When LaGaAl (space group P-6m2) is calculated with PET-OMat-S (machine-learned potential) (remark: without LO-TO splitting), the maximum zone-center phonon frequency (no LO-TO splitting) is 318 1/cm. We ran rigid-ion Morse (force field) on Mg2TiO4 (space group P-3m1, No. 164) (remark: without LO-TO splitting) and found that its maximum zone-center phonon frequency (no LO-TO splitting) is 832 1/cm. Measurements on Mg2TiO4 (alloy, Fd-3m) find a highest zone-centre phonon of 728 cm⁻¹ (Raman spectroscopy). When LiRhIn2 (space group Fm-3m, No. 225) is calculated with GAM (remark: without LO-TO splitting), the maximum zone-center phonon frequency (no LO-TO splitting) is 368 1/cm. We ran HSE06 on D022 VPt3 (space group I4/mmm) (+0.75% uniaxial strain along [110]) (remark: without LO-TO splitting) and found that its maximum zone-center phonon frequency (no LO-TO splitting) is 213 1/cm. We ran PET-OMat-S (machine-learned potential) on Zr2MoAu (space group Fm-3m, No. 225) (remark: without LO-TO splitting) and found that its maximum zone-center phonon frequency (no LO-TO splitting) is 187 1/cm. When PtNi4 (space group I4/m, No. 87) (uniaxially strained by -3% along [110]) is calculated with SevenNet-0 (machine-learned potential) (remark: without LO-TO splitting), the maximum zone-center phonon frequency (no LO-TO splitting) is 243 1/cm. When Sr4B2O6BrCl (space group P3m1) (on the lattice of Ba4B2O6BrCl) is calculated with r²SCAN+D3(BJ)-ATM (remark: without LO-TO splitting), the maximum zone-center phonon frequency (no LO-TO splitting) is 1188 1/cm. We ran r2SCAN on LiSc2TaO6 (space group P21/c, No. 14) (remark: without LO-TO splitting) and found that its maximum zone-center phonon frequency (no LO-TO splitting) is 786 1/cm. We ran r2SCAN on α-B (uniaxially strained by +2.25% along [11-20]) (remark: without LO-TO splitting) and found that its maximum zone-center phonon frequency (no LO-TO splitting) is 1181 1/cm. When AgCl3 (space group R-3m, No. 166) is calculated with LDA (remark: doubtful: it relaxed to a cell whose proportions differ from the given one's by over 8%; without LO-TO splitting), the maximum zone-center phonon frequency (no LO-TO splitting) is 289 1/cm. When ScSbO4 (space group Cmmm, No. 65) (uniaxially strained by -0.8% along [010]) is calculated with PBEsol (remark: without LO-TO splitting), the maximum zone-center phonon frequency (no LO-TO splitting) is 759 1/cm. When Ir3Zn (space group Pmmm, No. 47) is calculated with SevenNet-0 (machine-learned potential) (remark: without LO-TO splitting), the maximum zone-center phonon frequency (no LO-TO splitting) is 172 1/cm. When La3AlC (space group Pm-3m) is calculated with r2SCAN (remark: without LO-TO splitting), the maximum zone-center phonon frequency (no LO-TO splitting) is 137 1/cm. We ran r2SCAN on InVO4 (space group F-43m, No. 216) (keeping the InTaO4 lattice) (remark: without LO-TO splitting) and found that its maximum zone-center phonon frequency (no LO-TO splitting) is 861 1/cm. Experimentally, unstrained InVO4 (Cmcm) has a highest zone-centre phonon of 918 cm⁻¹ (Raman). We ran PET-OMat-S (machine-learned potential) on FeAg2Cu (space group P4/mmm, No. 123) (remark: without LO-TO splitting) and found that its maximum zone-center phonon frequency (no LO-TO splitting) is 204 1/cm. We ran MEAM (force field) on hcp Fe (applied [0001]–[1-100] shear of +2.25%) (remark: without LO-TO splitting) and found that its maximum zone-center phonon frequency (no LO-TO splitting) is 258 1/cm. We ran r2SCAN on Pt3Cu2Ge (space group Cmmm) (on the lattice of Ni3Cu2Ge) (remark: without LO-TO splitting) and found that its maximum zone-center phonon frequency (no LO-TO splitting) is 344 1/cm. When BeMgZn2S4 (space group P-42m, No. 111) (-0.5% (100) biaxial strain) is calculated with PBEsol (remark: without LO-TO splitting), the maximum zone-center phonon frequency (no LO-TO splitting) is 503 1/cm. When RbLiZrF6 (space group P312, No. 149) is calculated with PET-MAD-S 1.6 (machine-learned potential) (remark: without LO-TO splitting), the maximum zone-center phonon frequency (no LO-TO splitting) is 569 1/cm. When Cd2BaP2 (space group I4/mmm) is calculated with r2SCAN (remark: without LO-TO splitting), the maximum zone-center phonon frequency (no LO-TO splitting) is 266 1/cm. When Cd2BaP2 (P-3m1) is measured, the highest zone-centre phonon is 262 cm⁻¹ (powder, Raman). When RuGa2 (space group Fddd, No. 70) is calculated with LDA (remark: without LO-TO splitting), the maximum zone-center phonon frequency (no LO-TO splitting) is 300 1/cm. We ran r2SCAN on Cu3AsS4 (space group P-43m, No. 215) (+2% (111) biaxial strain) (remark: without LO-TO splitting) and found that its maximum zone-center phonon frequency (no LO-TO splitting) is 314 1/cm. We ran rev-vdW-DF2 on 2H-WS2 (space group P63/mmc) (-1.5% uniaxial strain along [1-100]) (remark: without LO-TO splitting) and found that its maximum zone-center phonon frequency (no LO-TO splitting) is 432 1/cm. Experimentally, WS2 (P63/mmc) has a highest zone-centre phonon of 438 cm⁻¹ (at 300 K, by infrared reflectance, on a pressed pellet). We ran PBEsol on InGa3AsSb3 (space group P3m1, No. 156) (keeping the InGa3PSb3 lattice) (remark: without LO-TO splitting) and found that its maximum zone-center phonon frequency (no LO-TO splitting) is 249 1/cm. When RbAgO2 (space group Pmmm, No. 47) is calculated with PBEsol (remark: without LO-TO splitting), the maximum zone-center phonon frequency (no LO-TO splitting) is 569 1/cm. When MoIr2Al (space group P4/mmm) (on the lattice of MoNi2Al) is calculated with r2SCAN (remark: without LO-TO splitting), the maximum zone-center phonon frequency (no LO-TO splitting) is 468 1/cm. When Pb2TeCl2 (space group R-3m, No. 166) is calculated with vdW-DF3-opt2 (remark: without LO-TO splitting), the maximum zone-center phonon frequency (no LO-TO splitting) is 172 1/cm. We ran PET-OMAD-S (machine-learned potential) on Sn5Pb2Si3 (space group R3m, No. 160) (keeping the Sn5Ge2Si3 lattice) (remark: without LO-TO splitting) and found that its maximum zone-center phonon frequency (no LO-TO splitting) is 393 1/cm. We ran r2SCAN on TlPF6 (space group R-3m, No. 166) (-0.8% (0001) biaxial strain) (remark: without LO-TO splitting) and found that its maximum zone-center phonon frequency (no LO-TO splitting) is 798 1/cm. We ran r2SCAN on Ca2MgN2 (space group C2/m) (+1% biaxial strain in the (001) plane) (remark: without LO-TO splitting) and found that its maximum zone-center phonon frequency (no LO-TO splitting) is 571 1/cm. When NaCuMgSnSe4 (space group I-4, No. 82) is calculated with PET-MAD-S 1.6 (machine-learned potential) (remark: without LO-TO splitting), the maximum zone-center phonon frequency (no LO-TO splitting) is 283 1/cm. We ran BEEF-vdW on Al2Ga2P3As (space group P3m1, No. 156) (remark: without LO-TO splitting) and found that its maximum zone-center phonon frequency (no LO-TO splitting) is 433 1/cm.